Simulation summary

- Ru5Rh in P-6m2: MACE-MPA-0 (machine-learned potential) cell volume per atom 13.9 Å³ per atom
- AlB2N3 in Fmm2: DFT (LDA) formation energy per atom -1.35 eV atom⁻¹
- Cu2TaNbO6 in R3, pressurized to 6 GPa: SevenNet-l3i5 (machine-learned potential) cell volume per atom 11.1 Å³ per atom
- GeSi2O6 in C2, uniaxial [001] strain of +2.4%, laterally clamped: DFT (LDA) (remark: doubtful) mh* (harmonic average over directions) 3.785 m_e
- NbMoSe4 in P-6m2, -1.5% (0001) biaxial strain: GFN1-xTB (tight binding) (remark: doubtful: it relaxed to a cell whose proportions differ from the given one's by over 8%) cell volume per atom 18.3 Å³ per atom
- Ba2IrO4 in I4/mmm: MACE-MPA-0 (machine-learned potential) cell volume per atom 16.0 Å³ per atom
- cubic AlN in F-43m: PBE+D3(BJ) Voigt–Reuss–Hill shear modulus 123.3 GPa, Hill-averaged Young's modulus 305.9 GPa, elastic stiffness c11 286.2 GPa, elastic stiffness c12 151.5 GPa, elastic stiffness c44 184.6 GPa; vs measured: AlN (P63mc): shear modulus = 137 GPa (ceramic, 298 K); AlN (hexagonal, P63mc): Young's modulus = 350 GPa (ceramic)
- Ga2Al2As3Bi in Pm: PET-MAD-S 1.6+D3(BJ) (machine-learned potential) cell volume per atom 24.7 Å³ per atom
- beta-Si3N4 in P63/m, started as P63: HSE06@PBE computed Eg (direct) 6.032 eV; vs measured: Si3N4 (c (cubic), Fd-3m): band gap = 4.8 eV
- Ba3ZrHf2O9 in P-3m1: DFT (PBEsol) formation energy per atom -3.41 eV atom⁻¹
- CrGeTe3, 2D sheet, both in-plane lattice constants changed by +2.4%: DFT (r2SCAN) ionisation energy 5.41 eV
- Pb2AlNbO6 in P4/mmm, +2.4% (110) biaxial strain: DFT (PBEsol) computed electronic band gap 1.00 eV
- HfZrSi2O8 in C222, keeping the HfZrTi2O8 lattice: DFT (r2SCAN) (remark: doubtful) electron effective mass 1.46 m_e
- Hf3S3Te2Se in P31m, +1% uniaxial deformation along [11-20]: rev-vdW-DF2 computed electronic band gap 0.00 eV
- Rb2NaVO4 in P21/m: PBE+U formation energy per atom -2.31 eV atom⁻¹
- SrAl2PbO6 in P4/mmm, pressurized to 2 GPa: DFT (PBE) cell volume per atom 10.9 Å³ per atom
- Cd2MgZnTe4 in Fmm2: DFT (PBE) energy relative to the I-4 ordering 0.998 meV atom⁻¹
- Au2WS4 in P-42m: rev-vdW-DF2 lattice constant a 5.729 Å, unit-cell parameter c 5.248 Å, density ρ 6.805 g/cm3, average nearest-neighbor distance 2.337 Å
- alpha-LiAlO2 in R-3m, at 12 GPa: PBE+D3(BJ) mh* (harmonic average over directions) 1.692 m_e
- Ga2AlAsSb2 in P3m1: MACE-MPA-0 (machine-learned potential) elastic stiffness c44 22.71 GPa, polycrystalline Poisson's ratio ν (Hill average) 0.286, empirical Vickers hardness estimate 4.021 GPa, isotropic aggregate VP 4.263 km s⁻¹, aggregate shear-wave velocity VS 2.334 km s⁻¹, elastic-constant Debye temperature TD 256.8 K
- vacancy-ordered double perovskite Cs2SnCl6: r²SCAN0 computed electronic band gap 4.97 eV; vs measured: optical gap = 4.53 eV (powder, diffuse reflectance)
- Cd2Zn2S3Se in P3m1: PBE+D3(BJ) mh* (harmonic average over directions) 0.342 m_e
- PbSi5C6 in P3m1: GFN1-xTB (tight binding) elastic stiffness c13 76.54 GPa, elastic stiffness c33 405.4 GPa, elastic stiffness c44 95.44 GPa, polycrystalline Poisson's ratio ν (Hill average) 0.237, isotropic aggregate VP 8.435 km s⁻¹, aggregate shear-wave velocity VS 4.951 km s⁻¹
- rock-salt NaI, +1% (111) biaxial strain, out-of-plane dimension fixed: PET-OMAD-S+D3(BJ) (machine-learned potential) strain-induced change in total energy 0.805 meV atom⁻¹, mean in-plane normal stress in the tension-positive convention 0.415 GPa
- K2NaGaAs2 in Ibam, -2% (001) biaxial strain: DFT (PBEsol) (remark: doubtful) mh* (harmonic average over directions) 0.364 m_e
- L10 TiAl, +1.2% (100) biaxial strain: MEAM (force field) (remark: without LO-TO splitting) highest phonon wavenumber at q = 0 (without LO–TO splitting) 375 cm^-1
- Hf2CoPtSi4 in Pm, +3% (001) biaxial strain: DFT (PBE) density of states within about 0.2 eV of the Fermi energy 0.429 states/eV per atom
- H4MnO2Cl2 in C2/m: DFT (PBE) largest local spin magnetic moment μ_spin 4.123 μ_B
- CoCuAl2 in P4/mmm, pressurized to 2 GPa: EAM (force field) lowest ω_opt(Γ) (< 0 if imaginary) 157.4 cm^-1
- CdHg5Se6 in C2: DFT (PBE) formation energy per atom -0.26 eV atom⁻¹
- SmLa in R-3m: RPBE density of states within about 0.2 eV of the Fermi energy 4.250 states/eV per atom, degree of spin polarisation around EF 65.18 %, largest local spin magnetic moment μ_spin 5.792 μ_B
- SnBr4 in P2_1/c, pressurized to 4 GPa: rev-vdW-DF2 cell volume per atom 28.5 Å³ per atom; vs measured: SnBr4 (P21/c) at ambient pressure: volume = 38.96 Å³/atom (diffraction)